Calculated properties

Calculations on zircon (ZrSiO4) with B3LYP yield a static dielectric constant κ of 12.5. Measurements on it find a static permittivity of 12 (tetragonal).

With BLYP, we obtain for CaCuP2O7 (space group P21/c) a static dielectric constant κ of 9.3. Experiment gives it a static permittivity of 7.33 (ceramic, at microwave frequency).

Calculations on TiCl4 (titanium tetrachloride) (space group #14) with B3LYP (remark: it relaxed far from the starting structure) yield a computed E_g of 5.33 eV.

With r2SCAN0, we obtain for CuSiO3·H2O (space group R-3) an atomic volume of 9.8 Å3/atom. As measured, CuSiO3·H2O (R-3) has a volume of 9.92 Å³/atom (diffraction).